DFT results

At the PET-OMat-S (machine-learned potential) level, AuCu<sub>2</sub>Sn<sub>3</sub> (space group P-3m1, no. 164) shows a cell volume per atom of 21 A^3/atom.
According to PBE+U, InVSi2O6 (space group C2/c) has a cell volume per atom of 12 A^3/atom.
At the DFT-PBEsol level, rock-salt titanium mononitride (-0.5% uniaxial strain along [110]) shows a cell volume per atom of 9 A^3/atom. In the lab, unstrained TiN (Fm-3m) shows a volume of 9.49 Å³/atom (diffraction).
At the MACE-MPA-0 (machine-learned potential) level, CP2 (space group Pa-3) shows a cell volume per atom of 12 A^3/atom.
According to vdW-DF-cx, ordered W<sub>0.5</sub>Mo<sub>0.5</sub>O<sub>3</sub> (space group P4/mmm, no. 123) (at 16 GPa) has a cell volume per atom of 13 A^3/atom.
According to SevenNet-0 (machine-learned potential), ordered Sn<sub>0.25</sub>Ge<sub>0.25</sub>Si<sub>0.5</sub>O<sub>2</sub> (space group C2, no. 5) has a cell volume per atom of 16 A^3/atom.
According to PET-MAD-S 1.6 (machine-learned potential), ordered Mg<sub>0.5</sub>Cd<sub>0.5</sub>Te<sub>0.75</sub>Se<sub>0.25</sub> (space group C2, no. 5) (-1% biaxial strain in the (001) plane) has a cell volume per atom of 32 A^3/atom.
At the MS2 level, ordered AlAs<sub>0.5</sub>Sb<sub>0.5</sub> (space group P3m1, no. 156) shows a cell volume per atom of 26 A^3/atom.
At the DFT-PBEsol level, KScZr2O6 (space group Amm2) (at 4 GPa) shows a cell volume per atom of 14 A^3/atom.
At the DFT-PBE level, DyBi<sub>2</sub>O<sub>4</sub>I (space group P4/mmm, no. 123) shows a cell volume per atom of 19 A^3/atom. Experimentally, DyBi2O4I (P4/mmm) has a volume of 18.23 Å³/atom (diffraction).
According to PET-OMat-S (machine-learned potential), K<sub>3</sub>CrF<sub>6</sub> (space group Fm-3m, no. 225) has a cell volume per atom of 18 A^3/atom.
At the DFT-PBE level, Fe<sub>5</sub>Co<sub>4</sub>Pt<sub>2</sub>Ni<sub>3</sub> (space group P4mm, no. 99) (+1.5% uniaxial strain along [001]) shows a cell volume per atom of 12 A^3/atom.
At the DFT-PBEsol level, CdZn3Se4 (space group P-43m) shows a cell volume per atom of 24 A^3/atom.
According to DFT (LDA), stannite copper iron tin sulfide (+3% uniaxial strain along [110]) has a cell volume per atom of 19 A^3/atom. In the lab, unstrained Cu2FeSnS4 (I-42m) shows a volume of 19.91 Å³/atom (diffraction).
According to PET-MAD-S 1.6 (machine-learned potential), ordered ZnSe<sub>0.5</sub>Te<sub>0.5</sub> (space group R-3m, no. 166) has a cell volume per atom of 21 A^3/atom.
According to vdW-DF-cx, MgZn<sub>2</sub>O<sub>3</sub> (space group Imm2, no. 44) (at 5 GPa) has a cell volume per atom of 12 A^3/atom.
At the PBE+D3(BJ) level, ordered In<sub>0.5</sub>Ga<sub>0.5</sub>P<sub>0.5</sub>Sb<sub>0.5</sub> (space group R3m, no. 160) (-0.8% uniaxial strain along [0001]) shows a cell volume per atom of 27 A^3/atom.
At the MACE-MPA-0 (machine-learned potential) level, W<sub>2</sub>MoCrN<sub>4</sub> (space group P-3m1, no. 164) (+1.5% uniaxial strain along [11-20]) shows a cell volume per atom of 10 A^3/atom.
According to PBE+D3(BJ), 1T-hafnium disulphide has a cell volume per atom of 22 A^3/atom.
At the MACE-MPA-0 (machine-learned potential) level, Nb<sub>3</sub>C<sub>2</sub> (space group Pnma, no. 62) shows a cell volume per atom of 13 A^3/atom.
At the DFT-PBEsol level, ZrWMo2N4 (space group P2/m) (-1.5% uniaxial strain along [010]) shows a cell volume per atom of 10 A^3/atom.
According to optB88-vdW, La<sub>2</sub>IrIn<sub>8</sub> (space group P4/mmm, no. 123) (+1.2% biaxial strain in the (001) plane) has a cell volume per atom of 26 A^3/atom. Measurements on unstrained La2IrIn8 (P4/mmm) find a volume of 24.79 Å³/atom (293 K, diffraction).
According to DFT (r2SCAN), Au<sub>4</sub>SnBi (space group R3, no. 146) (at 8 GPa) has a cell volume per atom of 20 A^3/atom.
At the DFT-PBE level, scandium orthoniobate (space group Cmmm, no. 65) (-1.2% biaxial strain in the (010) plane) shows a cell volume per atom of 12 A^3/atom.